Formula & Symmetry & Case & Method & Remark & Mean atomic volume [Å^3/atom] & measured \\
\hline
Ba$_2$PtNi$_3$ & R$\bar{3}$m, no. 166 & - & DFT-r2SCAN & - & 18.7 & - \\
C$_4$Si & R3m, no. 160 & uniaxially strained by +2.4% along [0001] & DFT-PBEsol & - & 7.7 & - \\
Fe$_2$PtPdNi$_2$ & P4/mmm, no. 123 & - & rev-vdW-DF2 & - & 12.6 & - \\
Ca2IrZnO6 & R3 & - & DFT-PBEsol & - & 11.7 & - \\
CoAg$_2$Al$_2$ & R3m, no. 160 & ferromagnetic (11$\bar{2}$0) sheets with alternating magnetization & DFT-PBEsol & - & 14.7 & - \\
CeRhIn & P-62m & - & SOGGA11 & - & 21.9 & - \\
Ti2Pt3 & Cmcm & - & DFT-PBEsol & - & 15.2 & - \\
Pt2NiCoAl6 & P3m1 & - & MACE-MPA-0 (machine-learned potential) & - & 15.1 & - \\
BaBF$_5$ & Pmn2$_1$, no. 31 & under biaxial strain of +1% in the (001) plane & DFT-r2SCAN & - & 13.6 & - \\
Ba$_2$PtNiS$_6$ & Fm$\bar{3}$m, no. 225 & pressure: 2 GPa & PET-MAD-S 1.6 (machine-learned potential) & - & 20.8 & - \\
TiTaCo$_5$Pt & Pmm2, no. 25 & - & DFT-r2SCAN & - & 12.1 & - \\
Pd$_5$Cu$_3$ & P6$_3$/mcm, no. 193 & - & DFT-HSE06 & - & 14.3 & - \\
Po$_3$AsP & P2/c, no. 13 & - & SCAN+rVV10 & - & 28.3 & - \\
Sn5S2SeTe2 & R-3m & - & DFT-PBEsol & - & 27.0 & - \\
FeAlGe & I4mm, no. 107 & - & DFT-PBEsol & - & 12.9 & - \\
chalcopyrite magnesium germanium arsenide & - & pressure: 0.5 GPa & DFT (LDA) & - & 24.2 & - \\
Ta2Nb2C3 & C2/m & - & DFT-r2SCAN & - & 12.5 & - \\
SrAu$_3$Ga$_2$ & P6/mmm, no. 191 & - & AM05 & - & 20.3 & - \\
Zr$_3$GeO$_8$ & I$\bar{4}$2m, no. 121 & uniaxially strained by -1.6% along [001] & rigid-ion Morse (force field) & - & 11.0 & unstrained Zr3GeO8 (I-42m): volume 10.91 Å³/atom (diffraction) \\
Sc$_2$PdGa$_2$ & P4/mbm, no. 127 & - & BEEF-vdW & - & 18.6 & - \\
ZnHg4Se2Te3 & I-4m2 & +0.5% biaxial strain in the (001) plane & Stillinger-Weber (force field) & - & 30.4 & - \\
Ti$_5$Ir & P4/mmm, no. 123 & - & DFT-PBEsol & - & 15.9 & - \\
AuAg$_2$Te$_2$ & C2/m, no. 12 & - & PET-OMat-S (machine-learned potential) & - & 25.3 & - \\
MgB4 & Pnma & -1.2% biaxial strain in the (100) plane & DFT-HSE06 & - & 8.7 & unstrained MgB4 (Pnma): volume 9.04 Å³/atom (diffraction) \\
MoRu$_5$ & Cmmm, no. 65 & - & SevenNet-0 (machine-learned potential) & - & 14.3 & - \\
PbTiTeO$_6$ & P$\bar{6}$c2, no. 188 & - & DFT-PBEsol & - & 14.0 & - \\
Na2ScRuO6 & Fm-3m & - & MACE-MPA-0 (machine-learned potential) & - & 12.5 & - \\
C$_6$H$_{18}$N$_8$O$_6$Te$_2$ & P$\bar{1}$, no. 2 & - & rVV10 & doubtful: two programs disagree under rVV10 & 9.9 & - \\
Sb$_4$Te$_3$ & R$\bar{3}$m, no. 166 & - & r2SCAN+rVV10 & - & 32.2 & - \\
indium oxide & Cmc2$_1$, no. 36 & under biaxial strain of +3% in the (001) plane & DFT-PBEsol & - & 20.0 & unstrained In2O3 (R-3c): volume 12.61 Å³/atom (diffraction) \\
Ba$_3$Ga$_4$Ge$_2$ & C2/m, no. 12 & under biaxial strain of -1.5% in the (001) plane & DFT-PBEsol & - & 26.9 & - \\
Ti6RuPd & Pm-3 & - & DFT-PBEsol & - & 15.4 & - \\